Simulation summary

Formula; Space group; System; Method; Remark; E_f [eV/atom]; measured
MgLaZn2In; I-4m2; -; r²SCAN; -; -0.43; -
intermetallic TaIrCu₃Ni; R3m, #160; -; MS-PBEl; -; -0.16; -
V₄Ru₈Ga₃Si (vanadium ruthenium gallium silicide); Pmmm, #47; -; r²SCAN; -; -0.51; -
Ni₂SeS₃; P3̄m1, #164; freestanding sheet, 1 layer; r²SCAN+D3(BJ); -; -0.30; -
intermetallic PtNi₂Cu₃; Cm, #8; -; vdW-DF-C09; doubtful: it includes the strain energy of another functional's geometry; -0.01; -
NaO₂Cl; C2/c, #15; -; GGA-PBEsol; -; -0.71; formation enthalpy -307 kJ/mol, or -0.795 eV/atom (298.15 K)
NbCr₂Se₆ (niobium chromium selenide); C2/m, #12; -; r²SCAN; doubtful: it includes the strain energy of another functional's geometry; -0.78; -
intermetallic Ba₂Zn; I4/mcm, #140; -; GGA-PBEsol; -; -0.06; -
CsMnF₄ (cesium manganese fluoride); P4/n, #85; -; r²SCAN; -; -3.03; -
Zr₃AuC (zirconium gold carbide); Cmcm, #63; -; AM05; doubtful: it includes the strain energy of another functional's geometry; -0.70; -
intermetallic Pt₂Ni₃Al₅; P4/mmm, #123; -; optPBE-vdW; doubtful: it includes the strain energy of another functional's geometry; -0.75; -
FeGe₃ (iron germanide); P1̄, #2; -; MACE-MPA-0 (machine-learned potential); -; 0.06; -
intermetallic SrAuAg; P6̄m2, #187; -; GGA-PBEsol; -; -0.48; -
Hf₂ZrZnP (hafnium zirconium zinc phosphide); Cmc2₁, #36; -; HSE; doubtful: it includes the strain energy of another functional's geometry; -0.64; -
Ag5Cu; Amm2; -; HSE; doubtful: it includes the strain energy of another functional's geometry; 0.05; -
intermetallic IrRhGa₈Al₂; I422, #97; -; rev-vdW-DF2; doubtful: it includes the strain energy of another functional's geometry; -0.31; -
intermetallic CoMgIn₃; Pm3̄m, #221; -; PET-OMat-S (machine-learned potential); -; 0.08; -
Na9Ta2VTe12; P3m1; -; GGA-PBEsol; -; -0.55; -
KAuCl₄ (potassium gold chloride); P2₁/c, #14; -; PET-OMat-S (machine-learned potential); -; -1.13; formation enthalpy -1.052 eV/atom (isoperibol solution calorimetry)
Cd₃Zn₂SeTe₄; I4̄m2, #119; -; BEEF-vdW; doubtful: it includes the strain energy of another functional's geometry; -0.46; -
Cu4Cd2Si2Te7Se; P1; -; PET-MAD-S 1.6 (machine-learned potential); -; -0.18; -
Ga7N3Sb3As; P1; -; r²SCAN; -; -0.13; -
LaYO₄ (lanthanum yttrium oxide); Cm, #8; -; MACE-MPA-0 (machine-learned potential); -; -3.10; -
Pd₂SnP (palladium tin phosphide); Pnma, #62; -; PET-MAD-S 1.6 (machine-learned potential); -; -0.41; -